First-principles data

AlBNP (#25) by PBE+D3(BJ) → volume 12.1 Å³/atom
PbTaS₂ (#194), biaxially strained by -0.8% in the (0001) plane by DFT (PBE) → mean in-plane stress, positive in tension -1.458 GPa
ordered AlTe₀.₂₅Se₀.₅S₀.₂₅ (#156), uniaxial strain ∥ [11̄00]: +0.8% by HSE06@PBE → calculated smallest direct gap 1.911 eV
Ni₂HfSi₂ (#139), +2% biaxial strain in (001), no Poisson relaxation by DFT (PBEsol) → mean distance to the nearest neighbour 2.394 Å, shortest distance from Ni to its first shell of neighbours 2.263 Å, longest distance from Ni to its first shell of neighbours 2.263 Å
Zn₆SeSTe₄ (#143) by SevenNet-l3i5 (machine-learned potential) → formation energy -0.54 eV/atom
MnFeNi2 (Pmmm) by revPBE → net magnetic moment 0.00 μB/atom
AuAg₃SrSb₂ (#160) by MACE-MPA-0 (machine-learned potential) → volume 23.9 Å³/atom
NbAgO₃ (#148) by DFT (PBE) (remark: doubtful: it includes the strain energy of another functional's geometry) → formation energy -1.90 eV/atom
Al₂GaAsSb₂ (#156) by GW (G₀W₀@PBE) → calculated smallest direct gap 0.666 eV
β-GaS, +3% biaxial strain in (0001), no Poisson relaxation by r²SCAN+D3(BJ) → calculated smallest direct gap 1.620 eV; vs experiment: unstrained GaS (P63/mmc): smallest direct gap = 2.83 eV (single crystal, 298 K, E0 reflection peak at zone centre, possibly excitonic, same for both polarizations)
MoMg₂As₂F (#187) by DFT (PBE) → density of states within about 0.2 eV of the Fermi level 0.332 states/eV per atom
ordered Ge₀.₂₅Sn₀.₇₅S₁.₂₅Se₀.₇₅ (#6), biaxially strained by +1.6% in the (001) plane by DFT (r2SCAN) → calculated band gap 0.67 eV
HfZrO4 (I41/a) by MACE-MPA-0 (machine-learned potential) → volume 11.5 Å³/atom
NaBiSn2O6 (P4mm), at 4.5 GPa by DFT (PBE) → volume 13.5 Å³/atom
Co₄WAl (#216) by DFT (PBEsol) → density 10.80 g/cm³, mean distance to the nearest neighbour 2.422 Å, lattice constant a 6.499 Å, mean distance from the Al site to its 16 nearest neighbours 2.724 Å
GaTlS₂, 2D sheet by PET-OMAD-S (machine-learned potential) (remark: without LO-TO splitting) → highest zone-center phonon frequency 308 cm-1
Co₄B₃ (#15) by DFT (PBEsol) → formation energy -0.37 eV/atom
Ni₁₆Zr₆SiAs₆ (#225) by DFT (PBE) → lattice constant a 11.60 Å
GaTi₆Sb (#187) by DFT (LDA) → density of states within about 0.2 eV of the Fermi level 1.025 states/eV per atom
TaTiCN (#123) by DFT (r2SCAN) (remark: without LO-TO splitting) → highest zone-center phonon frequency 611 cm-1
WRb₂Cl₆ (#225) by RPBE → volume 34.0 Å³/atom; vs experiment: volume = 27.42 Å³/atom (293 K, diffraction)
Al₆CuRu₂ (#12), +3% [010]/[100] shear strain by DFT (PBEsol) (remark: doubtful) → shear stress 3.990 GPa
ScLaO₃ (#25) by DFT (PBE) (remark: doubtful) → hole mass (harmonic mean over directions) 1.175 m_e
ZrHfAl₄C₅ (#160) by AM05 (remark: doubtful: it includes the strain energy of another functional's geometry) → formation energy -0.36 eV/atom
alpha-KHF2 (I4/mcm), +1.5% uniaxial strain along [100], other dimensions held by DFT (PBE) → mean distance to the nearest neighbour 1.567 Å, shortest distance from H to its first shell of neighbours 1.153 Å, longest distance from H to its first shell of neighbours 1.153 Å
ordered Hf₀.₂₅Ti₀.₇₅N (#12), biaxially strained by -3% in the (100) plane by rev-vdW-DF2 → density of states within about 0.2 eV of the Fermi level 0.402 states/eV per atom
Ge₂PBr, 2D sheet, uniaxial strain of -2.4% parallel to the shortest primitive vector by DFT (LDA) (remark: doubtful) → hole mass (harmonic mean over directions) 0.561 m_e
Ta₆ZrC₇ (#166), uniaxial strain ∥ [0001]: -1% by DFT (PBEsol) → density of states within about 0.4 eV of the Fermi level 0.294 states/eV per atom, energy relative to the unstrained cell 1.641 meV/atom, uniaxial stress, positive in tension -4.730 GPa
ordered Hf₀.₇₅Zr₀.₂₅N (#10) by DFT (PBEsol) → density of states within about 0.4 eV of the Fermi level 0.286 states/eV per atom, energy relative to the C2/m order with 42% unlike pairs 0.947 meV/atom
ReTiS₂Se₂ (#187) by DFT (LDA) (remark: doubtful: it includes the strain energy of another functional's geometry) → formation energy -0.72 eV/atom
BiI3-type FeCl₃, uniaxial strain ∥ [112̄0]: +3% by rVV10 (remark: not the ground state) → calculated band gap 0.32 eV
TiSnSr₂O₆ (#225), pressurized to 5 GPa by rigid-ion Morse (force field) → volume 12.4 Å³/atom